First-principles data

In the lab, AgHgSI (Pmma) shows a volume of 29.06 Å³/atom (diffraction). When AgHgSI (P212121) is calculated with PBEsol, the volume is 28.3 Å³/atom.